1. K2Li8TaNbO10 [P1]: LDA average volume per atom 10.2 Å³ per atom
2. ordered Ta0.5Nb1.5CS2, sheet: PBEsol D(E) averaged from about 0.4 eV below to about 0.4 eV above E_F 0.263 states/eV per atom, alloy formation energy referenced to the corresponding Nb2CS2 and Ta2CS2 sheets -1.935 meV/atom
3. CoGe [Pm-3m]: PBEsol average volume per atom 12.0 Å³ per atom
4. ordered Sn0.75Si0.25O2 [R-3], V(O)^× defect (next to 3 Sn), supercell size: 24 atoms, reference: pure elements: PBE defect formation energy 2.96 eV
5. Cu2Ti3TeP6O24 [R3]: r2SCAN average volume per atom 12.7 Å³ per atom
6. CdSnSb2 [R3m]: PET-OMAD-S (machine-learned potential) incompressibility 41 GPa
7. MoReS2Te2 [Imm2]: LDA D(E) averaged from about 0.4 eV below to about 0.4 eV above E_F 0.435 states/eV per atom
8. zinc-blende BP [F-43m]: r2SCAN+D3(BJ) (remark: doubtful: it includes the strain energy of another functional's geometry) formation energy -0.50 eV atom⁻¹; vs experimental value: formation enthalpy = -115 kJ/mol, or -0.598 eV per atom (give or take 0.024, from β-rhombohedral boron and white phosphorus, at 298 K, by fluorine combustion calorimetry)